Simulation summary

compound & symmetry & case & functional & remark & result & experiment \\
\hline
GeSb2Se4 & - & sheet, under +2.4% of biaxial strain in its plane & r2SCAN meta-GGA & doubtful & VBM depth below vacuum 5.97 eV & - \\
Ca₂HN (112̄0) & No. 164 & 3.5 Å film & DFT (PBE) & - & VBM depth below vacuum 1.54 eV & - \\
rock-salt SnTe & Fm-3m & Br substituting for Te, 1 in 16 & revTPSS & doubtful: it includes the strain energy of another functional's geometry & energy of substitution 0.17 eV & - \\
hcp Cu & P63/mmc & - & DFT (PBEsol) & - & DOS near EF (about ±0.2 eV) 0.323 states/eV per atom & - \\
AlGaN₂ (112̄0) & No. 156 & 6.3 Å film & HSE06@PBE & - & calculated bandgap energy 3.41 eV & - \\
CdZnS2 & P3m1 & (11-20) surface, 7.9 Å film & HSE06@PBE & - & calculated minimum direct band gap 3.139 eV & - \\
BN & Fmm2 & - & revPBE & - & calculated minimum direct band gap 4.561 eV & BN (hexagonal (layered), P63/mmc): smallest direct gap 6.42 eV (film, 300 K, photocurrent excitation spectroscopy) \\
YAl3N4 & C2/m & (100) surface, 9.9 Å film & MACE-MPA-0 (machine-learned potential) & - & specific surface energy 1.67 J/m2 & - \\
MoSSe & No. 12 & sheet, 1 layer & r2SCAN+rVV10 & doubtful: it includes the strain energy of another functional's geometry & formation energy -0.84 eV atom⁻¹ & - \\
δ′-NNb & No. 194 & - & r2SCAN meta-GGA & - & DOS near EF (about ±0.2 eV) 0.174 states/eV per atom; avg. Fermi velocity vF 4.848 10⁵ m/s & - \\
hexagonal NTa₂ & No. 162 & - & DFT (PBE) & - & bulk modulus K 283 GPa & NTa2 (phase not stated): bulk modulus 360 GPa \\
NbPb₂ & No. 180 & Mo_Nb, 11.1% Mo & r2SCAN meta-GGA & - & a-axis lattice constant 5.609 angstrom; c lattice constant 7.612 angstrom; average distance from the dopant site to its 10 nearest neighbors 3.123 angstrom; per-atom volume change ΔV/V0 -0.486 % & - \\
zinc-blende InN & - & Ge_N, 1 in 16 & revTPSS & doubtful: it includes the strain energy of another functional's geometry & energy of substitution 2.33 eV & - \\
O₅RuW & No. 38 & N_O (next to 2 W), 20% N & DFT (PBE) & - & DOS near EF (about ±0.4 eV) 0.420 states/eV per atom & - \\
Ge₇Sn & No. 156 & Bi_Sn, 1 in 4 & DFT (PBE) & doubtful: it includes the strain energy of another functional's geometry & energy of substitution 0.65 eV & - \\
NbTa & No. 221 & - & r2SCAN meta-GGA & - & DOS near EF (about ±0.4 eV) 1.307 states/eV per atom; VRH shear modulus G 49.87 GPa; E_Hill 137.6 GPa; alloy formation energy referenced to the Im3̄m phases of niobium and tantalum 2.124 meV/atom; Poisson's ratio νH in the Hill approximation 0.379; aggregate compressional wave velocity VP 4.512 km s⁻¹ & - \\
SeTeW & No. 186 & sheet, 1 layer & HSE06@PBE & - & calculated bandgap energy 1.72 eV & - \\
NbW (010) & No. 65 & 6.8 Å film & DFT (PBE) & - & work function Φ 4.67 eV & - \\
O₃SiZn (100) & No. 12 & 14.9 Å film & revPBE & - & VBM depth below vacuum 6.13 eV & - \\
L12 LaPd₃ (111) & - & 7.3 Å film & DFT (PBE) & - & work function Φ 3.61 eV & - \\
Al₅IrNi₂Ru₂ (110) & No. 99 & 8.4 Å film & PET-OMat-S (machine-learned potential) & - & specific surface energy 1.88 J/m2 & - \\
CHf & No. 186 & B_C (4-fold site), 1 in 16 & DFT (PBEsol) & - & a-axis lattice constant 3.754 angstrom; c lattice constant 9.277 angstrom; average distance from the dopant site to its 4 nearest neighbors 2.376 angstrom; per-atom volume change ΔV/V0 -0.028 % & - \\
MoO₆W & No. 6 & sheet, 1 layer & optB86b-vdW & doubtful & EA 7.68 eV & - \\
In₆SSe₃Te₂ & No. 8 & sheet, 2 layers & r2SCAN+D3(BJ) & - & VBM depth below vacuum 5.69 eV & - \\
GaAl & Aem2 & (100) surface, 9.1 Å film & DFT (PBE) & - & calculated bandgap energy 0.00 eV & - \\
NiSi2P3 & - & (010) film, about 11 Å thick (on the ordered crystal's own axes), with As for the outermost P & DFT (PBEsol) & - & mean NN distance 2.272 angstrom; z_max − z_min of the atomic positions 10.36 angstrom; distance from a substituted site to the nearest host atom in the film 2.329 angstrom & - \\
L12 Pt₃Zn (111) & - & 4.5 Å film & DFT (PBEsol) & - & work function Φ 5.37 eV & - \\
MoN & - & (11-20) film, about 7 Å thick & r2SCAN meta-GGA & - & DOS at the Fermi level 0.662 states/eV per atom & - \\
CdIn₄O₈Zn & No. 119 & Ga_In, 1 in 8 & SevenNet-l3i5 (machine-learned potential) & - & energy of substitution -0.51 eV & - \\
B2 AlRu & - & - & DFT (PBEsol) & - & a-axis lattice constant 2.976 angstrom; theoretical density 8.066 g/cm^3; mean NN distance 2.577 angstrom; average distance from Al to its 8 nearest neighbors 2.577 angstrom & a = 2.992 Å (quoted from Fleischer et al.), density 7.87 g/cm³ (CsCl type (B2), theoretical density) \\
AsGa₆N₅ & No. 157 & Ge_Ga (site 2 of 3), 1 in 18 & DFT (PBE) & - & energy of substitution 1.79 eV & - \\
Cd₅HgS₆ (010) & No. 8 & 6.3 Å film & DFT (PBE) & - & VBM depth below vacuum 5.78 eV & - \\